Crystal, Space group, Case, Theory, Mean atomic volume [A^3/atom], measured
YLiSTe, R-3m, -, r2SCAN+D3(BJ), 25, -
TiAu4, I4/m, -1.5% uniaxial strain along [100], HSE06, 17, -
Pb4SSe2Te, P2/m, -0.8% biaxial strain in the (001) plane, r2SCAN, 30, -
PtNO2F6, Cmmm, at 3 GPa, HSE06+D3(BJ), 12, -
Hf2InN, P6_3/mmc, -, rev-vdW-DF2, 17, -
barium sulphide, P6_3/mmc, -, PET-OMAD-S (machine-learned potential), 31, BaS (Fm-3m): volume 32.58 Å³/atom (diffraction)
Hg2Zn4TeSSe4, C2, -, PET-OMat-S+D3(BJ) (machine-learned potential), 25, -
Mg2SeS, P3m1, "superlattice, 2/2 stacking", r2SCAN, 24, -
Ta2VMo2, R-3m, -, optB88-vdW, 16, -
Cs2KAl3Bi3H3, R3, -, r2SCAN, 29, -
Zr6AgIn, Pm-3, -, PET-MAD-S 1.6 (machine-learned potential), 22, -
Pt2AgZn, P4/mmm, -, PBEsol, 15, -
CdMn2SnO6, R3, -, HSE06, 12, -
BiMoN3, Cmcm, -, r2SCAN, 15, -
MgCd3Ge2O8, R-3m, -, r2SCAN, 12, -
InGaSe3, Cc, -, HSE06, 28, -